* CsCu2P (I41/amd), 1 GPa: WC volume 28.2 Å³ per atom
* BeHg3S4 (P-43m), at 0.5 GPa: HSE06 volume 22.3 Å³ per atom
* CClN (I4mm), 3 GPa: r2SCAN+D3(BJ) volume 18.5 Å³ per atom; vs lab value: CClN (Pmmn) at ambient pressure: volume 21.63 Å³/atom (diffraction)
* Te3As4 (R-3m), uniaxial strain ∥ [0001]: +3%: r2SCAN+D3(BJ) volume 26.3 Å³ per atom